DFT results

| Crystal | Space group | System | Functional | Remark | Result | experimental value |
|---|---|---|---|---|---|---|
| A15 Nb3Os | Pm-3n | - | PBEsol | - | D_calc 11.67 g/cm³; average nearest-neighbour interatomic distance 2.631 Å; a-axis lattice constant 5.111 Å; mean distance between the niobium site and the 14 closest atoms 2.970 Å | density = 11.59 g/cm³, a = 5.121 Å (A15) |
| NiAs | #194 | on the lattice of NiSb | PBEsol | - | net spin moment 0.00 μB/atom | - |
| InNaO2 | #166 | - | PET-OMAD-S (machine-learned potential) | without LO-TO splitting | highest Γ-point phonon frequency 465 1/cm | - |
| trigonal YOF | - | - | PBE | - | mean atomic volume 13.2 Å³/atom | volume = 13.10 Å³/atom (diffraction) |
| RuMoNb2 | #123 | - | PBE | - | N(E) within ~0.2 eV of EF 0.469 states/eV per atom; mean Fermi speed 3.836 10⁵ m/s | - |
| Ag | #225 | - | SCC-DFTB (tight binding) | - | calculated band-gap energy 0.00 eV | band gap = 0 eV (a metal, no gap) |
| CaCuN | P63/mmc | - | PBEsol | - | Hill-averaged shear modulus GH 52.91 GPa; modulus of elasticity (Hill average) 136.6 GPa; elastic constant C11 208.5 GPa; elastic constant C12 114.3 GPa; elastic constant C13 53.97 GPa; elastic constant C33 150.2 GPa | - |
| Al5MoTaTi | #123 | - | PET-OMAD-S (machine-learned potential) | - | mean atomic volume 15.6 Å³/atom | - |
| fcc Al | - | +1.6% biaxial strain in the (111) plane, other dimensions held | PBEsol | - | phonon-limited basal-plane resistivity at 300 K 2.588 uOhm cm; phonon-limited resistivity along the c axis at 300 K 2.689 uOhm cm; electron-phonon interaction constant lambda 0.456; electron mean free path (EMFP) at 300 K 20.32 nm | unstrained Al (Fm-3m): resistivity = 2.82 μΩ cm (300 K), resistivity = 2.7 μΩ cm, electron–phonon coupling constant = 0.42 (inversion of superconducting tunnelling spectra) |
| Ti3CN2 | I4/mmm | on the lattice of Zr3CN2 | rev-vdW-DF2 | - | N(E) within ~0.2 eV of EF 0.481 states/eV per atom | - |
| CuAu-ordered GaAlN2 | P-4m2 | - | GW (G0W0 from PBE) | - | calculated lowest direct band-gap energy E_dir 4.053 eV | - |
| CdF2 | #136 | - | PBE | - | mean atomic volume 15.9 Å³/atom | CdF2 (Fm-3m): volume = 13.03 Å³/atom (diffraction) |
| cubic ScN | - | +1.6% uniaxial strain along [110] | PBEsol | - | mean atomic volume 11.2 Å³/atom | unstrained ScN (Fm-3m): volume = 11.46 Å³/atom (diffraction) |
| delta-TiN | - | - | r2SCAN | - | electron-phonon interaction constant lambda 0.761; electron mean free path (EMFP) at 300 K 3.706 nm | - |
| Ni2ZrSi2 | #69 | - | PET-OMAD-S (machine-learned potential) | - | mean atomic volume 13.4 Å³/atom | Ni2ZrSi2 (I4/mmm): volume = 13.61 Å³/atom (diffraction) |
| ordered In0.5Al0.5P | #115 | - | HSE06@PBE | - | calculated lowest direct band-gap energy E_dir 2.138 eV | In0.5Al0.5P (alloy, F-43m): smallest direct gap = 2.61 eV (film, 6e+17 carriers per cm³, p-type cladding layer in laser structure, photoreflectance) |
| cubic ReO3 | - | -1.2% biaxial strain in the (001) plane | PBEsol | - | mean Fermi speed 8.994 10⁵ m/s; free-carrier plasma energy averaged over all directions 5.943 eV; Drude ħω_p (ab-plane component) 6.000 eV; unscreened plasma frequency along c 5.827 eV; direction-averaged resistivity scaling figure of merit (ρ0λ) 12.72 10⁻¹⁶ Ω m²; (ρλ)_ab 12.60 10⁻¹⁶ Ω m² | ReO3 (Pm-3m): plasma energy = 5.5 eV (by Drude analysis of optical data, on a bulk sample); unstrained ReO3 (Pm-3m): plasma energy = 5.5 eV |
| powellite (MoCaO4) | - | - | PET-OMAD-S (machine-learned potential) | - | elastic constant C44 33.10 GPa; Poisson's ratio from the Hill-averaged bulk and shear moduli 0.310; longitudinal sound speed in the polycrystalline material 5.435 km/s; isotropic aggregate VS 2.851 km/s; Debye temperature from elastic constants 406.3 K | C44 = 36.9 GPa (tetragonal 4/m, single crystal), Poisson's ratio = 0.286 (tetragonal, single crystal, 298 K, Hill average of single-crystal constants, adiabatic, ultrasonic pulse), longitudinal speed of sound = 5.601 km/s (tetragonal, single crystal, 298 K, Hill average of single-crystal constants, adiabatic, ultrasonic pulse), transverse speed of sound = 3.066 km/s (tetragonal, single crystal, 298 K, Hill average of single-crystal constants, adiabatic, ultrasonic pulse), Debye temperature = 432.8 K (298 K, from elastic constants, Hill average from single-crystal elastic constants, ultrasonic pulse) |
| ordered Ga0.25Al0.75N | #115 | +3% uniaxial strain along [001] | PET-OMAD-S (machine-learned potential) | - | lowest optical-branch frequency at the BZ center (negative for an imaginary mode) 170.4 1/cm | - |
| 2H-SiC | #186 | -0.8% biaxial strain in the (11-20) plane | GFN1-xTB (tight binding) | - | calculated band-gap energy 2.69 eV | unstrained SiC (2H, P63mc): band gap = 3.33 eV |
| Nb2VCN2 | #139 | - | PET-MAD-S 1.6 (machine-learned potential) | - | mean atomic volume 10.5 Å³/atom | - |
| δ-HfN | - | - | LDA | - | N(E) within ~0.2 eV of EF 0.295 states/eV per atom; mean Fermi speed 11.16 10⁵ m/s; Hill-averaged shear modulus GH 177.5 GPa; modulus of elasticity (Hill average) 447.0 GPa; elastic constant C11 692.9 GPa; elastic constant C12 117.7 GPa | shear modulus = 202 GPa (cubic), Young's modulus = 464 GPa (NaCl type), C11 = 679 GPa (295 K, neutron scattering), C12 = 119 GPa (rock salt) |
| Li3As | #225 | on the lattice of Li3Sb | rSCAN | - | calculated lowest direct band-gap energy E_dir 1.649 eV | - |
| TaAl5 | P6322 | - | PBEsol | - | D_calc 5.466 g/cm³; average nearest-neighbour interatomic distance 2.778 Å; a-axis lattice constant 4.981 Å; unit-cell parameter c 8.930 Å; mean distance between the tantalum site and the 12 closest atoms 2.825 Å | - |